Calculated properties

## V<sub>2</sub>Ni<sub>2</sub>PtPd (space group Pmm2, No. 25), (100) plane strained biaxially by -1%
DFT-r2SCAN results
remark: without LO-TO splitting
top zone-centre optical mode: 283 cm-1

## Li<sub>2</sub>HgSiTe<sub>4</sub> (space group I-42m, No. 121)
DFT-PBEsol results
remark: without LO-TO splitting
top zone-centre optical mode: 374 cm-1

## Cd<sub>2</sub>HgZnTe<sub>4</sub> (space group Pmm2, No. 25)
N12 results
remark: without LO-TO splitting
top zone-centre optical mode: 166 cm-1

## VMnF<sub>6</sub> (space group R-3, No. 148)
DFT-PBEsol results
remark: not the ground state; without LO-TO splitting
top zone-centre optical mode: 551 cm-1

## NO<sub>2</sub> (space group Im-3, No. 204), at p = 3 GPa
PET-MAD-S 1.6+D3(BJ) (machine-learned potential) results
remark: without LO-TO splitting
top zone-centre optical mode: 1801 cm-1
observed: NO2 (Im-3) at ambient pressure: highest zone-centre phonon 1724 cm⁻¹ (Raman)

## BaSrAl<sub>4</sub> (space group Imm2, No. 44)
PET-OMat-S (machine-learned potential) results
remark: without LO-TO splitting
top zone-centre optical mode: 276 cm-1

## HfNb4 (space group C2/m)
PET-OMat-S (machine-learned potential) results
remark: without LO-TO splitting
top zone-centre optical mode: 167 cm-1

## Cu2CaGeTe4 (space group I-42m), -2.4% biaxial strain in the (100) plane, other dimensions held
DFT-HSE06 results
remark: without LO-TO splitting
top zone-centre optical mode: 250 cm-1